We ran DFT-r2SCAN on a germanium-for-arsenic substitution (Ge_As) (site 4 of 4) in Ga7AlP4As4 (space group P3m1, No. 156) (6.25% Ge) and found that its a-axis lattice constant is 3.915 angstrom, its c is 25.92 angstrom, its mean distance between the dopant and its 4 nearest neighbours is 2.420 angstrom and its change in average atomic volume is 0.014 %.
When a neutral magnesium-on-calcium antisite defect (Mg_Ca) in CaMg2AsSb (space group P3m1, No. 156) (45-atom cell, from the pure elements) is calculated with DFT-r2SCAN, the energy of formation is 2.09 eV.
When TaCo4 (space group I4/m, No. 87) is calculated with DFT-PBEsol, the a-axis lattice constant is 5.696 angstrom, the c is 3.538 angstrom, the theoretical density is 12.06 g cm⁻³, the mean nearest-neighbour distance is 2.421 angstrom and the mean separation ⟨d⟩ between tantalum and its 12 closest neighbors is 2.560 angstrom.
When TaTiV3Cu (space group R3m, No. 160) is calculated with PET-OMAD-S (machine-learned potential), the enthalpy of mixing ΔH_mix from the R-3m end members Ti2V3Cu and Ta2V3Cu is 2.350 meV/atom.
We ran HSE12 on the CsYbI3(001) surface (space group Pnma, No. 62) (8.3 Å film) (remark: 4f levels left out) and found that its electron affinity is 1.76 eV.
We ran SG4 on the perovskite barium hafnium sulfide(001) surface (6.9 Å film) (remark: doubtful: the cells may differ in a second way, such as a distortion that only some of them made, so their differences needn't come from the stated change) and found that its electron affinity is 4.05 eV.
We ran HSEsol on TaNbZn6 (space group P4/mmm) and found that its near-Fermi-level density of states (DOS, window half-width ≈ 0.4 eV) is 0.280 states/eV per atom.
When RuPt4Pd (space group P4/mmm, No. 123) is calculated with DFT-HSE06 (remark: doubtful: it includes the strain energy of another functional's geometry), the E_f is -0.03 eV/atom.
We ran TPSS on TaV2Ni (space group Ama2) (remark: doubtful: it includes the strain energy of another functional's geometry) and found that its enthalpy of mixing ΔH_mix from the Pm-3n end members Ta3Ni and V3Ni is 31.57 meV/atom.
When the (010) surface of TiMn2Pt3 (space group Cmmm) (17.7 Å film) is calculated with DFT-PBEsol (remark: not the ground state), the mean nearest-neighbour distance is 2.651 angstrom, the slab thickness d between the centres of the outermost atoms is 16.16 angstrom and the shortest interatomic distance d_min is 2.611 angstrom.
We ran DFT (LDA) on a copper-for-aluminum substitution (Cu_Al) (11-fold site) in Ni6ZnAl8 (space group R-3, No. 148) (1 in 16) (remark: doubtful: it includes the strain energy of another functional's geometry) and found that its substitution energy is 1.44 eV.
We ran DFT-r2SCAN on a strontium-for-potassium substitution (Sr_K) (6-fold site) in K3NO3 (space group I4cm, No. 108) (16.7% Sr) and found that its a-axis lattice constant is 7.050 angstrom, its c is 10.14 angstrom, its mean distance between the dopant and its 6 nearest neighbours is 2.609 angstrom and its change in average atomic volume is -5.112 %.
When monoclinic KO3Cl is calculated with HSE06@PBE, the calculated energy band gap is 7.15 eV. Experimentally, it has a band gap of 8.0 eV (reflection and photoemission yield spectra).
When a neutral interstitial hydrogen atom (H_i) in BaLa2Te4 (space group Cmcm, No. 63) (28-atom cell) is calculated with DFT-HSE06, the calculated largest spacing between adjacent energy levels near the Fermi level is 0.644 eV and the calculated energy of the lowest unoccupied state relative to the highest occupied state is 0.000 eV.
When AsSe2 (space group C2/m) is calculated with HISS+SOC, the calculated smallest direct gap is 1.522 eV.
When a germanium-for-antimony substitution (Ge_Sb) in SbSeCl (space group R-3m, No. 166) (1 in 8) is calculated with mTASK, the calculated largest spacing between adjacent energy levels near the Fermi level is 0.959 eV and the calculated energy of the lowest unoccupied state relative to the highest occupied state is 0.163 eV.